hexagonal SrHgSi (space group #194), +2.4% axial strain in the [0001] direction
functional: r2SCAN meta-GGA
unit cell dimension c: 9.211 angstrom
D_calc: 6.576 g/cm^3
mean nearest-neighbour distance: 2.876 angstrom

hexagonal Mo₃WN₄ (space group #187), -0.8% axial strain in the [112̄0] direction
functional: r2SCAN meta-GGA
unit cell dimension c: 2.864 angstrom
D_calc: 10.88 g/cm^3
mean nearest-neighbour distance: 2.157 angstrom
shortest bond length from W to its first coordination sphere: 2.163 angstrom
maximum first-shell bond length around tungsten: 2.169 angstrom
strain averaged over the two transverse directions: 0.186 %

α-Ga2O3 (space group R-3c), +2% biaxial strain in the (10-10) plane
functional: r2SCAN meta-GGA
unit cell dimension c: 13.74 angstrom
D_calc: 6.253 g/cm^3
mean nearest-neighbour distance: 1.936 angstrom
shortest bond length from Ga to its first coordination sphere: 1.933 angstrom
maximum first-shell bond length around gallium: 2.117 angstrom
perpendicular strain ε⊥ along the (101̄0) normal: -1.500 %
observed: unstrained Ga2O3 (R-3c): a = 4.982, c = 13.433 Å (powder); unstrained Ga2O3 (α, R-3c): density = 6.48 g/cm³ (293 K)

tetragonal lithium zinc orthophosphate (LiZnPO₄) (space group #82), -0.5% axial strain in the [100] direction
functional: r2SCAN meta-GGA
unit cell dimension c: 7.433 angstrom
D_calc: 3.372 g/cm^3
mean nearest-neighbour distance: 1.665 angstrom
shortest bond length from Li to its first coordination sphere: 1.983 angstrom
maximum first-shell bond length around lithium: 1.984 angstrom
strain averaged over the two transverse directions: 0.166 %

tetragonal BaCuSn₃ (space group #107), (100) in-plane biaxial strain of -1%
functional: r2SCAN meta-GGA
unit cell dimension c: 10.90 angstrom
D_calc: 6.928 g/cm^3
mean nearest-neighbour distance: 2.852 angstrom
shortest bond length from Ba to its first coordination sphere: 3.634 angstrom
maximum first-shell bond length around barium: 3.863 angstrom
perpendicular strain ε⊥ along the (100) normal: 1.180 %

tetragonal FeAgO₄ (space group #82)
functional: DFT (PBEsol)
remark: doubtful
unit cell dimension c: 4.531 angstrom
mean Fe-site bond distance (CN = 4): 1.640 angstrom

tetragonal Sc₂HfWO (space group #123)
functional: r2SCAN meta-GGA
remark: doubtful
unit cell dimension c: 4.522 angstrom

HfO2 (space group P42/nmc), -1.2% biaxial strain in the (100) plane
functional: r2SCAN meta-GGA
unit cell dimension c: 5.140 angstrom
D_calc: 10.66 g/cm^3
mean nearest-neighbour distance: 2.058 angstrom
shortest bond length from O to its first coordination sphere: 2.052 angstrom
maximum first-shell bond length around oxygen: 2.072 angstrom
perpendicular strain ε⊥ along the (100) normal: 0.974 %
observed: unstrained HfO2 (tetragonal, P42/nmc): density = 10.1 g/cm³

tetragonal Ga₂CS (space group #122), (100) in-plane biaxial strain of -2.4%
functional: r2SCAN meta-GGA
remark: doubtful: two programs disagree under PBEsol
unit cell dimension c: 9.575 angstrom
mean nearest-neighbour distance: 2.066 angstrom
shortest bond length from C to its first coordination sphere: 1.958 angstrom
maximum first-shell bond length around carbon: 1.961 angstrom

monoclinic K₂SnPbF₆ (space group #6)
functional: r2SCAN meta-GGA
remark: doubtful: two programs disagree under PBEsol
unit cell dimension c: 7.796 angstrom

GaBP2 (space group R3m), +0.5% biaxial strain in the (10-10) plane
functional: r2SCAN meta-GGA
unit cell dimension c: 17.70 angstrom
D_calc: 3.711 g/cm^3
mean nearest-neighbour distance: 2.078 angstrom
shortest bond length from Ga to its first coordination sphere: 2.255 angstrom
maximum first-shell bond length around gallium: 2.348 angstrom
perpendicular strain ε⊥ along the (101̄0) normal: -0.243 %

wurtzite cadmium monoxide, (101̄0) in-plane biaxial strain of +3%
functional: r2SCAN meta-GGA
unit cell dimension c: 5.795 angstrom
D_calc: 6.476 g/cm^3
mean nearest-neighbour distance: 2.200 angstrom
shortest bond length from O to its first coordination sphere: 2.200 angstrom
maximum first-shell bond length around oxygen: 2.221 angstrom
perpendicular strain ε⊥ along the (101̄0) normal: -4.486 %
observed: unstrained CdO (rock-salt, Fm-3m): density = 8.2 g/cm³

rhombohedral caesium nitrate (CsNO₃) (space group #160)
functional: DFT (PBEsol)
remark: doubtful
unit cell dimension c: 10.33 angstrom

tetragonal CdZnSi₂As₄ (space group #82), (100) in-plane biaxial strain of +1%
functional: HSE06 hybrid DFT
unit cell dimension c: 11.09 angstrom
D_calc: 4.801 g/cm^3
mean nearest-neighbour distance: 2.420 angstrom
shortest bond length from Zn to its first coordination sphere: 2.504 angstrom
maximum first-shell bond length around zinc: 2.509 angstrom
perpendicular strain ε⊥ along the (100) normal: -0.933 %

orthorhombic LaPtIn₃ (space group #42)
functional: DFT (PBEsol)
remark: doubtful
unit cell dimension c: 12.08 angstrom

tetragonal Sr₄CoCuAg₂N₂ (space group #139)
functional: r2SCAN meta-GGA
remark: doubtful: two programs disagree under PBEsol
unit cell dimension c: 7.350 angstrom